First-principles data

## BeHg3Zn2S6 (Cm)
GLLB-SC results
conduction-band effective mass: 0.14 m_0

## B1 Cr1 Fe1 (Fmmm)
PET-OMat-S (machine-learned potential) results
atomic volume: 9.1 Å³ per atom

## hexagonal YGaO3 (P6_3cm)
SevenNet-l3i5 (machine-learned potential) results
elastic stiffness coefficient c44: 96.44 GPa
Poisson's ratio (Voigt–Reuss–Hill average): 0.306
polycrystalline longitudinal sound velocity: 6.782 km s⁻¹
shear sound speed (polycrystalline): 3.583 km s⁻¹
Debye temperature (elastic): 510.6 K

## Ga1 In1 N1 Sb1 (Pmm2)
PET-OMAD-S (machine-learned potential) results
lowest zone-center optical phonon frequency (negative if imaginary): 62.34 cm-1

## Bi1 Li2 Nb1 O6 (R-3), 6 GPa
HSE06@PBE results
calculated energy band gap: 3.03 eV

## MgCdTe2 (I-42d)
MACE-MPA-0 (machine-learned potential) results
incompressibility: 33 GPa

## Mg1 O4 Zn3 (P3m1), -1% (0001) biaxial strain
GGA-PBE results
remark: doubtful
mean high-frequency relative permittivity: 4.413

## Cl3 Cs1 Li2 (Cmcm)
HSE06 hybrid DFT results
calculated energy band gap: 6.91 eV

## As1 In4 N3 (Pmm2), 5 GPa
GGA-PBEsol results
length of lattice vector a: 3.601 Å
b-axis length: 7.432 Å
c lattice constant: 5.159 Å
ρ: 6.929 g cm⁻³
mean NN distance: 2.196 Å
shortest In nearest-neighbour distance: 2.131 Å

## C2 Ge2 Pb1 Si3 (Cmm2), uniaxially strained by -3% along [001]
PET-MAD-S 1.6 (machine-learned potential) results
atomic volume: 16.8 Å³ per atom

## C1 N1 Nb1 Ta1 (Cm), uniaxially strained by -1.2% along [100]
GGA-PBE results
atomic volume: 11.2 Å³ per atom

## Bi2 Mn1 S4, nanosheet, under an in-plane biaxial strain of +1%
PBEsol+U results
maximum local spin moment: 4.540 μ_B

## Sc2InAl3Cu3O12 (Cm)
r2SCAN meta-GGA results
density of states within about 0.4 eV of the Fermi energy: 0.188 states/eV per atom
DOS spin polarization near EF: -92.86 %
maximum local spin moment: 0.664 μ_B

## Ge1 Hf3 O8 (Cmmm), 12 GPa
r2SCAN meta-GGA results
conduction-band effective mass: 0.73 m_0

## CoCu (Fd-3m)
TPSS results
magnetic moment: 0.81 Bohr magnetons per atom

## YScN2 (P4/mmm), +1.6% uniaxial strain along [110]
WC results
lowest zone-center optical phonon frequency (negative if imaginary): -185.8 cm-1

## C2 Cd1 Co1 S6 (R-3)
GGA-PBE results
formation energy: 0.08 eV per atom

## Ag3Cu3In2 (Pmm2)
GGA-PBEsol results
length of lattice vector a: 2.912 Å
b-axis length: 8.519 Å
c lattice constant: 5.332 Å
ρ: 9.337 g cm⁻³
mean NN distance: 2.658 Å
shortest Ag nearest-neighbour distance: 2.605 Å

## C1 Ge2 Si3 (P3m1), -0.5% (10-10) biaxial strain
GGA-PBEsol results
atomic volume: 17.2 Å³ per atom

## BaCaZr2O6 (P4/mmm), at 8 GPa
GGA-PBE results
atomic volume: 13.9 Å³ per atom

## 3R-WS2, -2.25% (0001) biaxial strain
GFN1-xTB (tight binding) results
hole effective mass (harmonic mean over directions): 0.705 m_0
elastic strain energy: 13.54 meV per atom
average in-plane stress (tensile positive): -5.923 GPa
lab value: WS2 (single layer, P63/mmc): hole mass = 0.39 m_e (monolayer, film, 300 K, parabolic fit of ARPES bands)

## TiTaS2Te2, sheet, +2% biaxial strain in its plane
GGA-PBEsol results
work function Φ: 4.77 eV

## GeTi3O8 (C2)
SevenNet-0 (machine-learned potential) results
formation energy: -2.70 eV per atom

## Ca3 Pb1 (Pm-3m), +1% (110) biaxial strain
r2SCAN meta-GGA results
elastic strain energy: 1.360 meV per atom
average in-plane stress (tensile positive): 0.732 GPa

## Ge1 S2 Sb2 Te2 (Cm), 1.5 GPa
r2SCAN meta-GGA results
calculated energy band gap: 0.00 eV

## S3 Se1 Sn4, nanosheet
GGA-PBE results
calculated energy band gap: 0.80 eV

## O3-NaScO2 (R-3m)
HSE06 hybrid DFT results
calculated energy band gap: 5.85 eV

## B2 NiMn
GGA-PBEsol results
ρ: 8.211 g cm⁻³
mean NN distance: 2.462 Å
length of lattice vector a: 2.843 Å
mean distance between the nickel site and the 8 closest atoms: 2.462 Å
lab value: a = 2.97 Å (β, cubic, powder, precipitate isolated from aged Fe-Ni-Mn martensite, X-ray diffraction)

## Al1 Ga1 N5 Sc3 (R3m)
HSE03 results
calculated energy band gap: 1.64 eV

## Cl8 Hg1 Rb4 Zn1 (Pm)
SevenNet-l3i5 (machine-learned potential) results
formation energy: -1.57 eV per atom

## Be3 S4 Se2 Zn3 (Cm), uniaxially strained by -0.5% along [001]
GLLB-SC results
conduction-band effective mass: 0.24 m_0

## Ge2 Ir1 Ni1 (Pmc2_1)
DFT-LDA results
atomic volume: 14.0 Å³ per atom